Calculated properties

SevenNet-l3i5 (machine-learned potential) predicts that trigonal lanthanum titanium trioxide in P3m1 has a volume per atom of 13.9 A^3/atom. Experiment gives LaTiO3 (Pm-3m) a volume of 12.05 Å³/atom (diffraction).

PBE+D3(BJ) predicts that CuInF2Cl2 in P4mm has a volume per atom of 16.9 A^3/atom.

PBEsol predicts that tetragonal NbRuCoAl in P4mm has a volume per atom of 13.6 A^3/atom.

r²SCAN predicts that low quartz (silicon(IV) oxide) has a volume per atom of 12.7 A^3/atom. In the lab, SiO2 (P3221) shows a volume of 13.03 Å³/atom (diffraction).

PBE gives RbZn2BO3H2 in R32 a volume per atom of 15.6 A^3/atom.

PET-OMat-S (machine-learned potential) predicts that InGa2AuSb4 in Pmm2 has a volume per atom of 31.5 A^3/atom.

MACE-MPA-0 (machine-learned potential) gives tetragonal Li2SrTa2S7 in I4/mmm (remark: doubtful: it relaxed to a cell whose proportions differ from the given one's by over 8%) a volume per atom of 21.8 A^3/atom.

PW91 gives rhombohedral ZrSn3S8 in R-3m a volume per atom of 24.7 A^3/atom.

LDA gives cubic titanium(IV) oxide in Fm-3m a volume per atom of 8.9 A^3/atom. Experimentally, TiO2 (P42/mnm) has a volume of 10.41 Å³/atom (diffraction).

rev-vdW-DF2 predicts that Ge4S2SeTe in Pm (-1% biaxial strain in the (001) plane) has a volume per atom of 23.1 A^3/atom.

PBEsol gives orthorhombic Ta3NbC4 in Cmmm a volume per atom of 11.0 A^3/atom.

PBEsol gives hexagonal cadmium(II) telluride a volume per atom of 34.2 A^3/atom. As measured, CdTe (F-43m) has a volume of 34.01 Å³/atom (diffraction).

PET-OMat-S (machine-learned potential) predicts that Pt4SiGe3 in Pm has a volume per atom of 18.4 A^3/atom.

SevenNet-0 (machine-learned potential) gives cubic MoAl12 in Im-3 (-2% strain applied along the [111] axis) a volume per atom of 16.7 A^3/atom.

revTPSS predicts that tetragonal VNbC2 in P4/mmm has a volume per atom of 10.1 A^3/atom.

rev-vdW-DF2 gives monoclinic GaAlBSb3 in Cm a volume per atom of 24.5 A^3/atom.